Simulation summary

crystal; space group; case; expt.; functional; remark; result
GeSi5C5Sn; P3m1; -; -; revTPSS; -; calculated band gap 0.00 eV
Ba2S3; I41md; ε_[001] = +4.5%, uniaxial; -; GW (G₀W₀@PBE); -; calculated smallest direct gap 3.010 eV
Sc3CoC4; Immm; ε_[100] = -2%, uniaxial; unstrained Sc3CoC4 (Immm): volume = 11.11 Å³/atom (293 K, diffraction); LDA; -; volume 10.4 Å³ per atom
GeC; I-4m2; -; -; PBEsol; doubtful; density of states within about 0.2 eV of the Fermi level 0.188 states/eV per atom
Mg2CdZnS4; Cm; -; -; r2SCAN; -; electron effective mass 0.22 electron masses
K2MnF4; I4/mmm; -; -; HSEsol; -; magnetic moment 0.00 μB per atom
KAuS; Cmcm; -1.6% uniaxial strain along [001]; -; PBEsol; -; longest distance from K to its first shell of neighbours 3.825 Å
SnGeS2Se2; Pm; ε_[001] = +0.8%, uniaxial; -; B3LYP; -; calculated smallest direct gap 1.495 eV
MoSe2; -; nanosheet, uniaxial ΔL/L0 = +2% along the in-plane direction orthogonal to a shortest lattice vector; -; optB86b-vdW; -; calculated smallest direct gap 1.447 eV
V2SSe2; P-3m1; -; -; RPBE; -; magnetic moment 0.80 μB per atom
La2ScAlO6; P4/mmm; -; -; HSE06; -; calculated smallest direct gap 4.346 eV
ordered WGe0.5Si1.5; C2/m; -; -; SevenNet-0 (machine-learned potential); -; volume 14.1 Å³ per atom
ordered In0.5Ga0.5P; P3m1; -; -; PET-OMat-S+D3(BJ) (machine-learned potential); -; formation energy -0.26 eV per atom
VSnS4; P3m1; spins ferromagnetic; -; PBE+D3(BJ); -; formation energy -0.65 eV per atom
In4N3As; Amm2; -; -; PBE; -; "lattice constant a 3.709 Å; lattice constant b 7.621 Å; lattice constant c 10.80 Å; density 6.269 g/cm³; mean distance to the nearest neighbour 2.259 Å; shortest distance from As to its first shell of neighbours 2.532 Å"
Hf5C2N3; R-3m; -; -; PET-MAD-S 1.6 (machine-learned potential); -; "shear modulus (Hill average) 154.3 GPa; Young's modulus (Hill average) 375.0 GPa; elastic constant C11 418.9 GPa; elastic constant C12 108.2 GPa; elastic constant C13 134.3 GPa; elastic constant C33 382.1 GPa"
ordered AlP0.5As0.5; R-3m; -; -; MACE-MPA-0 (machine-learned potential); -; volume 17.2 Å³ per atom
rutile FeF2; -; [110], [001] shear strain component = +3.38%; "FeF2 (amorphous): saturation moment per atom = 1.3 μB (film, approximate; saturated at high field, below 21 K, magnetization)"; HSE06; -; magnetic moment 0.00 μB per atom
Sb2VFeO6; R3; -; -; PBE; not the ground state; magnetic moment 0.56 μB per atom
Ba2ZrTiO6; Amm2; +3% (001) biaxial strain, out-of-plane dimension fixed; -; PBEsol; -; "mean distance to the nearest neighbour 2.144 Å; shortest distance from O to its first shell of neighbours 1.834 Å; longest distance from O to its first shell of neighbours 2.173 Å"
β-pyrochlore CsOs2O6; -; under uniaxial strain of +3% in the [001] direction, other dimensions fixed; -; PBE; -; "density of states within about 0.4 eV of the Fermi level 0.675 states/eV per atom; energy relative to the unstrained cell 8.736 meV/atom; uniaxial stress, positive in tension 6.401 GPa"
BiVSi2S2; P4mm; -; -; SevenNet-l3i5 (machine-learned potential); -; lowest optical phonon at the zone centre (negative if imaginary) -71.64 cm⁻¹
Hf5C3Sn2; C2/m; under 3 GPa; -; PET-OMAD-S (machine-learned potential); -; volume 15.7 Å³ per atom
AlB2-type NbB2; P6/mmm; under 10 GPa; "NbB2 (hexagonal, P6/mmm) at ambient pressure: a = 3.09, c = 3.3 Å; NbB2 (ε, hexagonal, P6/mmm) at ambient pressure: density = 7 g/cm³ (theoretical density)"; PBE; -; "lattice constant a 3.078 Å; lattice constant c 3.280 Å; density 7.065 g/cm³; mean distance to the nearest neighbour 1.991 Å; shortest distance from Nb to its first shell of neighbours 2.418 Å; longest distance from Nb to its first shell of neighbours 2.418 Å"